[r2SCAN meta-GGA] IrRbCs₂O₆ (Fm3̄m): mean atomic volume = 19 Å³ per atom
[r2SCAN+rVV10] Bi₂Ge₇Te₁₀ (R3m): mean atomic volume = 29 Å³ per atom
[r2SCAN meta-GGA] ScMn2Fe4Ga6 (Immm): mean atomic volume = 14 Å³ per atom
[r2SCAN+rVV10] CdTe (cadmium telluride) (P3̄m1): mean atomic volume = 34 Å³ per atom [experiment: CdTe (F-43m): volume 34.01 Å³/atom (diffraction)]
[r2SCAN+rVV10] ordered Zr₀.₅Ti₀.₅NCl (P2₁/m), ISPIN = 1: mean atomic volume = 18 Å³ per atom
[r2SCAN meta-GGA] Ba₂InTaO₆ (barium indium tantalate) (R3̄m): mean atomic volume = 14 Å³ per atom
[r2SCAN meta-GGA] NaCl-type thallium iodide: mean atomic volume = 44 Å³ per atom [experiment: TlI (Pm-3m): volume 36.99 Å³/atom (diffraction)]
[r2SCAN meta-GGA] HAsO3 (P1): mean atomic volume = 12 Å³ per atom